Computed values

hybrid DFT (HSE06) predicts that ScZrSi (space group P4/nmm) has a calculated band-gap energy of 0.00 eV.
DFT (PBEsol) predicts that Pd6Cu6In2Sn (space group #12) has an enthalpy of formation of -0.26 eV/atom.
DFT (r2SCAN) gives the (110) surface of BaGaTaO5 (space group C2/c) (10.7 Å film) an E_vac − E_CBM of 1.36 eV.
DFT (PBEsol) gives a neutral Ti vacancy in MgTiO3 (space group P-1) (30-atom cell) (remark: doubtful) a maximum site-projected spin moment of 1.098 Bohr magnetons.
r2SCAN+SOC predicts that a (10-10) slab of AuCu5 (space group #189) (3.9 Å film) (remark: doubtful) has a density of states within about 0.2 eV of the Fermi energy of 0.327 states/eV per atom.
DFT (PBEsol) gives a neutral vacant Fe site (site 5 of 5) in Fe14AlSi (space group #123) (32-atom cell, from the pure elements) an E_form of 1.83 eV.
DFT (r2SCAN) gives Mn3Sn2 (space group #166) (remark: not the ground state) a density of states within about 0.2 eV of the Fermi energy of 0.722 states/eV per atom, a near-EF spin polarization of -43.84 % and a maximum site-projected spin moment of 3.748 Bohr magnetons. Experiment gives Mn3Sn2 (Pnma) an ordered moment of 2.3 μB (powder, for Mn, neutron diffraction at low temperature).
hybrid DFT (HSE06) predicts that a neutral native S interstitial in Mn2Cr3AlS8 (space group #166) (28-atom cell) has a calculated largest eigenvalue gap in the neighborhood of the Fermi level of 1.599 eV, a calculated HOMO-LUMO gap of 1.599 eV, a net magnetic moment of the simulation cell (spin only) of 2 Bohr magnetons and a maximum site-projected spin moment of 4.421 Bohr magnetons.
PBEsol+SOC gives ZrMoO4 (space group #141) a maximum site-projected spin moment of 1.727 Bohr magnetons and a largest single-atom μ_orb (magnitude) of 0.078 Bohr magnetons.
DFT (PBEsol) predicts that KNa5As2 (space group Immm) has a cell parameter a of 4.916 Å, a b-axis length of 8.980 Å, a c of 11.05 Å, a density of 2.069 g/cm3, an average distance from each atom to its closest neighbor of 2.996 Å and an average distance between K and its 8 nearest neighbours of 3.694 Å.
optB88-vdW predicts that neutral antisite Pd on the Pt sublattice (7-fold site) in SrCa2Pt8Pd (space group #12) (36-atom cell) has a density of states within about 0.4 eV of the Fermi energy of 0.615 states/eV per atom.
r2SCAN+rVV10 predicts that a neutral Nb vacancy in NbNi2Sn (space group Fm-3m) (32-atom cell, from the pure elements) has an E_form of 0.49 eV.
PBEsol+D3(BJ) gives a substitutional Ag impurity at the Hg site (next to 4 S) in HgZn3S3Se (space group #156) (25% Ag) a calculated HOMO-LUMO gap of 0.000 eV.
optB86b-vdW gives MnCo2Ge (space group Fm-3m) (remark: doubtful: the average over energy may be far from the value at the Fermi level itself, and can even change the other way) a near-EF spin polarization of 60.37 %.
PET-MAD-S 1.6 (machine-learned potential) predicts that BaCaZnAs2 (space group #36) (remark: without LO-TO splitting) has a highest-frequency Γ mode without LO–TO splitting of 257 cm⁻¹.
hybrid DFT (HSE06) gives a (100) slab of Cd6SSe5 (space group #65) (8.4 Å film) an ionization potential (IP) of 5.41 eV.
hybrid DFT (HSE06) gives a (001) slab of La2GaTe (space group #63) (17.4 Å film) a density of states within about 0.2 eV of the Fermi energy of 0.524 states/eV per atom.
DFT (PBEsol) predicts that a (010) slab of Co4Ni (space group #71) (7.0 Å film) has a net magnetic moment μ of 1.51 Bohr magnetons per atom.
SOGGA predicts that In substituting for Al in Pd2Au2Al (space group I4/mmm) (1 in 5) has a density of states within about 0.4 eV of the Fermi energy of 0.311 states/eV per atom.
hybrid DFT (HSE06) gives Ba2Ag2Cu2Se3S (space group #8) a calculated band-gap energy of 1.96 eV.
DFT (PBEsol) gives Y2Ru4BCP2 (space group C2/m) a bulk modulus B of 204 GPa.
HSEsol predicts that a slab cut parallel to the (101) plane of RhSn2 (about 11 Å thick, with Ga for the outermost Sn) has an E_vac − EF of 4.65 eV.
hybrid DFT (HSE06) predicts that a substitutional Ge impurity at the Bi site in CsLiTlBi (space group #160) (1 in 8) has a calculated largest eigenvalue gap in the neighborhood of the Fermi level of 0.528 eV and a calculated HOMO-LUMO gap of 0.000 eV.
DFT (r2SCAN) gives hexagonal strontium nickelate an enthalpy of formation of -1.94 eV/atom.
DFT (r2SCAN) predicts that a substitutional In impurity at the Hg site in Cu2HgGeSe2Te2 (space group #5) (1 in 4) has a cell parameter a of 12.98 Å, a b-axis length of 6.010 Å, a c of 5.997 Å, a mean distance between the dopant and its 4 nearest neighbours of 2.747 Å and a ΔV/V (per-atom volumes) of 0.933 %.
r2SCAN+rVV10 gives neutral antisite Zn on the Be sublattice in BeZnSe2 (space group #26) (32-atom cell, from the pure elements) (remark: doubtful: it includes the strain energy of another functional's geometry) an E_form of 0.21 eV.
PET-MAD-S 1.6 (machine-learned potential) gives Cs2SnCl2At2 (space group #139) an elastic stiffness coefficient c44 of 5.61 GPa and a Poisson's ratio from the Hill-averaged bulk and shear moduli of 0.253.
DFT (PBEsol) predicts that scandium oxide (space group #167) has a volume per atom of 11.6 Å^3/atom. When Sc2O3 (Ia-3) is measured, the volume is 11.92 Å³/atom (diffraction).
PET-OMat-S (machine-learned potential) gives AlSnS2 (space group #140) a bulk modulus B of 39 GPa.
TM gives FeCu2Al2In2 (space group #22) a density of states within about 0.4 eV of the Fermi energy of 0.405 states/eV per atom, a near-EF spin polarization of -39.89 % and a maximum site-projected spin moment of 1.649 Bohr magnetons.
DFT (PBEsol) predicts that a (11-20) slab of LiYbPb (space group #187) (9.7 Å film) (remark: doubtful) has a density of states within about 0.2 eV of the Fermi energy of 4.311 states/eV per atom.
MACE-MPA-0 (machine-learned potential) predicts that La4Cd2Zn2Sb3PO4 (space group Fmm2) has a bulk modulus B of 69 GPa.